Simulation summary

TaSiC2 (space group R3m), -1.6% uniaxial strain along [1-100]
functional: PBE
V/N: 12.3 Å^3/atom

InI (space group F-43m)
functional: r²SCAN
total energy with respect to the Cmcm structure: 192.4 meV per atom

KSnH3 (space group Pm-3m)
functional: LDA (VWN)
remark: doubtful
electronic density of states near the Fermi level (within about 0.2 eV): 0.132 states/eV per atom

SnCSi6 (space group P-42m)
functional: PBE
remark: doubtful
Voigt–Reuss–Hill shear modulus: 45.63 GPa
Young's modulus (Voigt–Reuss–Hill average): 117.1 GPa
stiffness matrix element C11: 143.9 GPa
stiffness matrix element C12: 70.84 GPa
stiffness matrix element C13: 61.13 GPa
stiffness matrix element C33: 139.0 GPa

fluorite-type PtAl2
functional: PBEsol
V/N: 17.2 Å^3/atom
experimental value: volume = 17.20 Å³/atom (diffraction)

ordered W0.5Mo0.5O3 (space group P4/mmm), at 10 GPa
functional: r²SCAN
relative volume change: -3.723 %

Ti-Zr-Ta-V compound TiZrTaV (space group Pmm2)
functional: MACE-MPA-0 (machine-learned potential)
ΔE_f: 0.15 eV atom⁻¹

WMoCo6 (space group P-6m2)
functional: r²SCAN
electronic density of states near the Fermi level (within about 0.2 eV): 0.606 states/eV per atom
spin polarization near the Fermi level: 19.29 %
maximum site-projected spin moment: 0.841 Bohr magnetons

Al5P4As (space group Imm2), -3% uniaxial strain along [100]
functional: r²SCAN
electron effective mass m*: 0.33 m_e

indium bismuth gallium nitride (InBi2Ga3N6) (space group P31m)
functional: PET-OMat-S (machine-learned potential)
V/N: 15.3 Å^3/atom

SiSn (space group P63mc), +1% biaxial strain in the (0001) plane
functional: TPSS
frequency of the lowest Γ-point optical mode (negative values denote imaginary frequencies): 43.39 cm-1

WTe2, sheet, +1.6% uniaxial strain in its plane, at right angles to a shortest lattice vector, other dimensions held
functional: PBEsol
E(ε) − E(0): 2.447 meV per atom
2D uniaxial stress σ (positive in tension): 1.479 N/m

ordered PbS0.75Se0.25 (space group Cmmm), -3% biaxial strain in the (001) plane
functional: PBE
E(ε) − E(0): 16.26 meV per atom
half-trace of the in-plane stress tensor (compression negative): -3.247 GPa

GeSe (space group Ibam)
functional: LDA
remark: doubtful: it includes the strain energy of another functional's geometry
ΔE_f: -0.09 eV atom⁻¹
experimental value: GeSe (Pnma): formation enthalpy = -50.3 kJ/mol, or -0.26066 eV/atom (298.15 K)

TiSiGe (space group F222)
functional: PBE
ΔE_f: -0.46 eV atom⁻¹

SbFeO3 (space group R3m), +4.5% uniaxial strain along [1-100]
functional: LDA
cell parameter along the c axis: 6.666 angstrom
crystal density: 6.585 g/cm³
mean nearest-neighbour distance: 1.933 angstrom
minimum first-shell distance around O: 1.881 angstrom
longest center-to-vertex distance in the O coordination polyhedron: 2.091 angstrom
mean ε_trans: -1.386 %

CaNTe3 (space group R-3)
functional: LDA
electronic density of states near the Fermi level (within about 0.2 eV): 0.258 states/eV per atom

Ga4Sb3Bi (space group P-43m), +2.4% biaxial strain in the (001) plane
functional: PET-OMAD-S (machine-learned potential)
V/N: 29.9 Å^3/atom

Al3BP4 (space group P-43m)
functional: r²SCAN+D4
remark: without LO-TO splitting
highest-frequency Γ mode without LO–TO splitting: 578 cm-1

Ir-Ag compound IrAg3 (space group Pmm2)
functional: PBEsol
electronic density of states near the Fermi level (within about 0.2 eV): 0.742 states/eV per atom
spin polarization near the Fermi level: -2.05 %
maximum site-projected spin moment: 0.137 Bohr magnetons

cadmium bismuth antimonide (Cd3BiSb) (space group Cmme)
functional: SCAN
electronic density of states near the Fermi level (within about 0.4 eV): 0.377 states/eV per atom

In3GaSe3S (space group P3m1), +2.25% biaxial strain in the (0001) plane
functional: MACE-MPA-0+D3(BJ) (machine-learned potential)
V/N: 29.1 Å^3/atom

Ni-Co-Sn compound NiCoSn2 (space group P6/mmm)
functional: MACE-MPA-0 (machine-learned potential)
stiffness matrix element C44: 58.26 GPa

ordered Cd0.875Zn0.125S (space group P3m1)
functional: PBE+D3(BJ)
calculated band-gap energy: 1.23 eV

tetragonal BaTiO3 (space group P4mm), +0.75% biaxial strain in the (100) plane
functional: PBE
calculated band-gap energy: 1.73 eV
experimental value: BaTiO3 (P4mm): band gap = 3.1 eV (undoped, approximate)

Cd2Tl2Cl3I3 (space group P-4m2)
functional: r²SCAN+SOC
calculated band-gap energy: 1.01 eV

nickel thallium sulfide (Ni2TlS2) (space group I4/mmm)
functional: r²SCAN
calculated band-gap energy: 0.00 eV
experimental value: band gap = 0 eV (ThCr2Si2-type tetragonal, metallic, no gap)

CaCO3 (space group Pnma), +0.8% biaxial strain in the (001) plane
functional: r²SCAN
longest center-to-vertex distance in the C coordination polyhedron: 1.296 angstrom
(001) out-of-plane strain: -1.232 %

WTiS2Te2 (space group P3m1)
functional: rev-vdW-DF2
ΔE_f: -0.71 eV atom⁻¹

indium vanadium arsenide (In3V3As8) (space group Pm)
functional: PBE
avg. 1NN shell distance (As site): 2.487 angstrom

indium scandium aluminum nitride (In2ScAlN4) (space group R3m), +1% biaxial strain in the (0001) plane
functional: PBEsol
E(ε) − E(0): 2.988 meV per atom
half-trace of the in-plane stress tensor (compression negative): 4.439 GPa

mercury oxide (HgO) (space group R3m)
functional: MACE-MPA-0 (machine-learned potential)
Voigt–Reuss–Hill shear modulus: 5.25 GPa
Young's modulus (Voigt–Reuss–Hill average): 15.41 GPa
stiffness matrix element C11: 83.29 GPa
stiffness matrix element C12: 80.72 GPa
stiffness matrix element C44: 12.02 GPa
ΔE relative to the ZB phase: 0.00 meV per atom